DyFe2Ge2 (I4/mmm): theory against experiment

### Band gap
| source | value | notes |
|---|---|---|
| PBE | 0.00 eV | calculated |
| experiment | 0 eV | metallic, no gap |

### Lattice constant a
| source | value | notes |
|---|---|---|
| PBE | 4.001 Å | calculated |
| experiment | 3.957 Å | diffraction |

### Lattice constant c
| source | value | notes |
|---|---|---|
| PBE | 10.14 Å | calculated |
| experiment | 10.449 Å | diffraction |
| experiment | 10.446 Å | CeAl2Ga2 type |